RbUO<sub>3</sub>Cl (space group #11); r²SCAN; unit cell dimension a: 7.402 Å; lattice constant b: 4.121 Å; lattice constant c: 8.635 Å; density ρ: 5.303 g/cm^3; mean nearest-neighbor separation: 2.247 Å; angle β between the conventional lattice vectors a and c: 104.6 °; vs observed: a = 7.36, b = 4.113, c = 8.556 Å (single crystal, 296 K, single-crystal X-ray diffraction, on the paper's own axes)
MoNi<sub>7</sub> (space group #187), biaxially strained by +1% in the (0001) plane; r²SCAN; unit cell dimension a: 5.051 Å; lattice constant c: 4.036 Å; density ρ: 9.439 g/cm^3; mean nearest-neighbor separation: 2.486 Å; shortest Mo–neighbor distance in the first coordination shell: 2.504 Å; maximum first-shell Mo–neighbour separation r<sub>max</sub>: 2.525 Å